hexagonal K2Be2AsP (P-6m2), Te on the As site (Te_As), 1 in every 4 substituted by DFT (PBEsol) → lattice parameter a 3.824 Å, lattice parameter c 10.37 Å, ⟨dNN⟩ (dopant site, 3-fold coordination) 2.368 Å, atomic volume change ΔΩ/Ω0 2.606 %
trigonal In2GaAs2Sb (P3m1) by LAK → density of states within about 0.4 eV of the Fermi energy 0.046 states/eV per atom
monoclinic Li2TaNbO6 (C2) by DFT (PBEsol) → mean interatomic distance between niobium and its 6 nearest neighbouring atoms 1.987 Å, mean interatomic distance between tantalum and its 6 nearest neighbouring atoms 1.988 Å
Zr2AlN (P63/mmc), O substituting for N, 25% O by DFT (r2SCAN) → density of states within about 0.4 eV of the Fermi energy 0.400 states/eV per atom
monoclinic CoTa2O6 (cobalt tantalate) (C2/m) by PW91+U → magnetization M 0.3 μ_B/atom
zinc blende aluminum nitride, neutral N monovacancy (V_N), 32-atom supercell, Al-rich conditions by SevenNet-0 (machine-learned potential) → formation energy E_f 2.8 eV
monoclinic Bi2Sb2SeSTe4 (Cm) by LAK (remark: doubtful: it includes the strain energy of another functional's geometry) → enthalpy of formation -0.2 eV per atom
cubic In (indium) (Fm-3m), (001) face, 21.1 Å slab by DFT-LDA → workfunction 4.3 eV [measured: In (I4/mmm): work function 4.12 eV]